[r²SCAN+rVV10] YSb3S6 [P21/m], (20-1)-oriented surface: surface energy = 0.41 J/m²
[the RPA on formation and cohesion (on r²SCAN's orbitals)] Fe2CoAl [Immm]: cohesive energy by the RPA = 4.15 eV per atom
[HSE06] AgZnGaTe3 [Cm]: calculated least direct gap = 0.93 eV
[r²SCAN+rVV10] Ca5Y3Se8 [R-3m], (01-12)-oriented surface: surface energy = 0.64 J/m²
[the RPA on formation and cohesion (on r²SCAN's orbitals)] Hf3ZnO [Cmcm]: cohesive energy by the RPA = 5.66 eV per atom, formation energy by the RPA = -1.14 eV per atom
[r2SCAN] Sr2Rh2Si [C2/c]: energy of formation = -0.64 eV per atom
[the RPA on formation and cohesion (on r²SCAN's orbitals)] ZnBeGe2N4 [I-4]: formation energy by the RPA = -0.50 eV per atom, cohesive energy by the RPA = 4.39 eV per atom
[r2SCAN] TiNiSb [F-43m], (110) surface: work function = 4.33 eV
[r2SCAN] CaPtAl6 [P4/mmm]: shear modulus = 42 GPa, Young's modulus = 109 GPa
[r²SCAN+rVV10] GdCuBr [P-3m1]: calculated band gap of a free layer = 0.00 eV
[r2SCAN] K6MgH8 [Fm-3m]: volume = 21.0 Å³ per atom
[r2SCAN] TiAl3-type TaPd3, (112)-oriented surface: surface energy = 2.02 J/m²
[HSE06] ordered Mg0.25Zn0.75Te [I-42m]: calculated least direct gap = 2.45 eV, calculated band gap with spin-orbit coupling = 2.15 eV [expt.: Mg0.25Zn0.75Te (alloy, F-43m): band gap = 2.4 eV (UV-vis-NIR transmittance)]
[r2SCAN] Mn2CoIn [Imm2]: shear modulus = 60 GPa, Young's modulus = 150 GPa
[r2SCAN] Sr3Ni3Ga4 [R3m]: energy of formation = -0.47 eV per atom
[r2SCAN] Zr8Ru3Zn [P4/mmm]: energy of formation = -0.39 eV per atom